Calculated properties

crystal	space group	functional	remark	result	experimental value
MgCu2SiTeSe3	No. 31	HSE06 hybrid DFT	-	computed least direct gap 1.90 eV	-
Ca2PN3	No. 36	HSE06 hybrid DFT	-	computed least direct gap 3.87 eV	-
InBiTe	No. 62	HSE06 hybrid DFT	-	computed least direct gap 0.96 eV; computed band gap with spin-orbit coupling 0.35 eV	-
SnMgK2Te4	No. 121	HSE06 hybrid DFT	-	computed least direct gap 1.78 eV	-
Mg7Si8O22(O2)	C2/m	HSE06 hybrid DFT	-	computed least direct gap 5.68 eV	-
HgAg2SI2	No. 36	HSE06 hybrid DFT	-	computed least direct gap 2.44 eV; computed band gap with spin-orbit coupling 2.26 eV	-
InAlN2	Pna21	HSEsol	-	computed least direct gap 2.87 eV; density 5.67 g/cm³; energy above competing phases 11 meV/atom	Al0.5In0.5N (alloy, wurtzite, P63mc): optical gap = 2.56 eV (film, sputtered on sapphire, degenerate n-type 10^20-10^21 cm-3, Burstein-Moss shifted)
manganochromite (Cr2MnO4)	-	HSE06 hybrid DFT	-	computed least direct gap 4.26 eV; density 4.96 g/cm³	band gap = 2.5 eV (single crystal, 10 K, optical conductivity onset from reflectivity), density = 4.952 g/cm³ (spinel, X-ray)
Sn2HfF8	No. 12	HSE06 hybrid DFT	-	computed least direct gap 5.39 eV	-
AlZn2CuSe4	No. 121	HSE06 hybrid DFT	-	computed least direct gap 2.30 eV	-
ordered ZnTe0.2Se0.8	No. 119	HSE06 hybrid DFT	-	computed least direct gap 2.07 eV	-
In2Si2O7	C2/m	HSE06 hybrid DFT	-	computed least direct gap 4.79 eV; computed band gap with spin-orbit coupling 4.72 eV	-
MgAgAs-type SnAuSc	-	HSE06 hybrid DFT	-	computed least direct gap 1.68 eV; computed band gap with spin-orbit coupling 0.16 eV	-
GaInZn4O7	No. 194	r2SCAN meta-GGA	-	computed least direct gap 1.54 eV	-
Rb2AgVSe4	Fddd	HSE06 hybrid DFT	-	computed least direct gap 2.10 eV	-
CdSb2O6	No. 162	HSE06 hybrid DFT	-	computed least direct gap 3.97 eV; computed band gap with spin-orbit coupling 3.62 eV; density 6.47 g/cm³; energy above competing phases -66 meV/atom	optical gap = 3.48 eV (at an unstated temperature, from a diffuse-reflectance Tauc plot, on a powder)
orthorhombic HfCaO3	No. 62	HSE06 hybrid DFT	-	computed least direct gap 6.17 eV	-
CdSbP	No. 5	HSE06+D3	-	computed least direct gap 1.52 eV; computed band gap with spin-orbit coupling 0.68 eV; density 5.88 g/cm³; energy above competing phases 73 meV/atom	-
AgC3O5N5	No. 14	HSE06 hybrid DFT	-	computed least direct gap 2.68 eV; computed band gap with spin-orbit coupling 2.66 eV	-
CaGe(BO3)2	R-3	HSE06 hybrid DFT	-	computed least direct gap 6.94 eV	-
γ-Ge3N4	No. 227	HSE06 hybrid DFT	-	computed least direct gap 3.53 eV; computed band gap with spin-orbit coupling 3.46 eV; density 6.62 g/cm³; energy above competing phases 120 meV/atom	density = 6.57 g/cm³ (γ, spinel)
TbTeI	No. 59	HSE06 hybrid DFT	4f levels left out	computed least direct gap 1.98 eV; computed band gap with spin-orbit coupling 1.67 eV	-
BeGeAs2	I-42d	r2SCAN meta-GGA	-	computed least direct gap 1.37 eV	-
LiCuO	I4/mmm	HSE06 hybrid DFT	-	computed least direct gap 3.07 eV; density 4.19 g/cm³; energy above competing phases -17 meV/atom	-
Zn2CdTe2Se	No. 36	HSE06 hybrid DFT	-	computed least direct gap 2.01 eV; computed band gap with spin-orbit coupling 1.77 eV	-
BaHfN2	P4/nmm	r²SCANh	-	computed least direct gap 2.34 eV; computed band gap with spin-orbit coupling 2.25 eV; density 7.99 g/cm³; energy above competing phases -118 meV/atom	smallest direct gap = 2.18 eV (298 K, diffuse reflectance), band gap = 2.17 eV (polycrystal, optical absorption edge)
K2SnS2O8	No. 166	HSE06 hybrid DFT	-	computed least direct gap 5.43 eV; computed band gap with spin-orbit coupling 5.17 eV	-
MgGeP2	No. 122	HSE06+D3	-	computed least direct gap 2.00 eV; computed band gap with spin-orbit coupling 1.99 eV; density 3.11 g/cm³; energy above competing phases 27 meV/atom	MgGeP2 (sphalerite, F-43m): band gap = 2.0 eV, density = 2.92 g/cm³ (298 K, X-ray)
Ca5V3O13	P63/m	HSE06 hybrid DFT	-	computed least direct gap 3.45 eV	-
Ba2CdTe3	Pnma	HSE06 hybrid DFT	-	computed least direct gap 2.16 eV	-
BiAgTe2	No. 166	r2SCAN meta-GGA	-	computed least direct gap 1.25 eV	BiAgTe2 (rocksalt (B1), Fm-3m): band gap = 0.3 eV
2H-SnS2	-	HSE06 hybrid DFT	-	computed least direct gap 2.74 eV; computed band gap with spin-orbit coupling 2.32 eV	smallest direct gap = 2.88 eV (optical measurement), band gap = 2.17 eV